According to DFT-PBE, a neutral Hf vacancy in HfPtSSe3 (space group Pm) (24-atom cell, from the pure elements) (remark: doubtful: it includes the strain energy of another functional's geometry) has a formation energy of 6.5 eV.

At the DFT-PBE level, Al<sub>2</sub>Ga<sub>2</sub>InAs<sub>5</sub> (space group Cm) shows an a-axis lattice constant of 21.41 Å, a lattice constant b of 4.120 Å, a unit cell dimension c of 5.826 Å, a density of 4.585 g cm⁻³, a ⟨d<sub>NN</sub>⟩ of 2.499 Å and a β (conventional cell) of 105.7 degrees.

At the DFT-PBE level, the (100) surface of Cd3F2Br4 (space group I4/mmm) (8.1 Å film) shows a computed energy band gap of 2.3 eV.

According to DFT-PBE, a W substitutional on Mo (site 2 of 2) in molybdenum mononitride (MoN) (space group P6<sub>3</sub>/mmc) (6.25% W doping) has a near-Fermi-level density of states (DOS, window half-width ≈ 0.4 eV) of 0.442 states/eV per atom.

According to DFT (LDA), HfGeSi<sub>4</sub>N<sub>8</sub> (space group R3m) has a density of 6.082 g cm⁻³, a ⟨d<sub>NN</sub>⟩ of 1.852 Å, an a-axis lattice constant of 5.656 Å, a unit cell dimension c of 14.06 Å, an average distance d<sub>avg</sub> from Ge to the 4 nearest atoms of 1.876 Å and an average distance d<sub>avg</sub> from Hf to the 4 nearest atoms of 2.063 Å.

According to hybrid DFT (HSE06), a GaAl<sub>5</sub>N<sub>6</sub>(10-10) slab (space group P31m) (14.1 Å thin film) has a computed energy band gap of 4.2 eV.

According to MS2, In<sub>3</sub>AlP<sub>4</sub> (space group P-43m) (remark: doubtful: it includes the strain energy of another functional's geometry) has a formation energy referenced to the F-43m phases of InP and AlP of 9.847 meV atom⁻¹.

At the DFT-PBEsol level, a (110) slab of silver monochloride (AgCl) (≈10-Å-thick layer) shows an ionization potential (IP) of 5.5 eV.

At the DFT-PBEsol level, a Ge<sub>2</sub>Si<sub>3</sub>(100) slab (space group C2/m) (H-capped slab of thickness 9.8 Å) shows an ionization potential (IP) of 4.3 eV.

At the DFT-PBEsol level, a neutral Ti-on-Al antisite defect (next to 8 Al, 2 Mo and 2 Ti) in Al<sub>8</sub>MoTi<sub>3</sub> (space group Amm2) (36-atom simulation cell) shows a near-Fermi-level density of states (DOS, window half-width ≈ 0.4 eV) of 0.562 states/eV per atom.

At the DFT (r2SCAN) level, an Al substitutional on Cd (site 7 of 8) in Cd<sub>8</sub>S<sub>5</sub>Se<sub>3</sub> (space group P3m1) (4.17% Al doping) shows an a-axis lattice constant of 4.222 Å, a unit cell dimension c of 27.56 Å, an average distance from the dopant site to its 4 nearest neighbors of 2.422 Å and a lattice volume change on a per-atom basis of -0.215 %.

According to DFT (LDA), a Zr substitutional on Al (4-fold site) in theta-aluminum(III) oxide (1 out of 12) (remark: doubtful) has a largest local spin magnetic moment μ<sub>spin</sub> of 0.555 μ_B.

At the DFT-PBE level, an As substitutional on Se (site 1 of 3) in Sn<sub>4</sub>HfS<sub>7</sub>Se<sub>3</sub> (space group P1) (1 out of 6) (remark: doubtful: it includes the strain energy of another functional's geometry) shows a substitutional energy of 1.5 eV.

According to DFT-PBE, a neutral As vacancy (site 5 of 6) in Zr<sub>2</sub>As<sub>3</sub>P (space group Pm) (24-atom supercell, elemental reference states) has a formation energy of 2.3 eV.

According to hybrid DFT (HSE06), a rutile titanium(IV) oxide(101) slab (space group P4<sub>2</sub>/mnm) (7.5 Å thin film) has an ionization potential (IP) of 7.5 eV. Measurements on TiO2 (P42/mnm) find an ionisation energy of 8.2 eV ((110) face).

According to r²SCAN+SOC, Co2NiSi6 (space group P-3m1) has a near-Fermi-level density of states (DOS, window half-width ≈ 0.4 eV) of 0.219 states/eV per atom.

At the DFT-PBE level, GaInSb2 (space group P3m1) shows an a-axis lattice constant of 4.520 Å and a unit cell dimension c of 7.457 Å.

According to DFT (LDA), a Ge substitutional on Si in D03 triiron silicide (1 out of 8) has a near-Fermi-level density of states (DOS, window half-width ≈ 0.4 eV) of 0.985 states/eV per atom, a total spin moment m<sub>s</sub> of the cell of 31.77 μ_B and a largest local spin magnetic moment μ<sub>spin</sub> of 2.311 μ_B.

At the PET-OMat-S (machine-learned potential) level, FePtNi (space group P3m1) shows a ΔE<sub>f</sub> of -0.1 eV/atom.

At the DFT-PBEsol level, a sheet of NbSTe shows a near-Fermi-level density of states (DOS, window half-width ≈ 0.4 eV) of 0.620 states/eV per atom.

According to MACE-MPA-0 (machine-learned potential), spinel cadmium aluminum oxide has a ΔE<sub>f</sub> of -2.6 eV/atom. Experimentally, it has a formation enthalpy of -1917 kJ/mol, or -2.838 eV/atom (298 K, Kubaschewski's thermochemical tables).

According to PET-MAD-S 1.6+D3(BJ) (machine-learned potential), In3TeSeS (space group Cm) has a cell volume per atom of 31 Å3/atom.

According to Stillinger-Weber (force field), HgCd<sub>2</sub>Zn<sub>3</sub>S<sub>6</sub> (space group P1) has a bulk modulus of 70 GPa.

According to DFT-PBEsol, the (001) facet of manganosite (manganous oxide) (6.5 Å thin film) (remark: not the ground state) has a work function of 3.2 eV.